Simulation summary

Compound	System	Theory	Volume per atom [A^3/atom]	experiment
aluminum arsenide	uniaxial [001] strain of +1.2%	SCAN	22.9	unstrained AlAs (F-43m): volume = 22.67 Å³/atom (diffraction)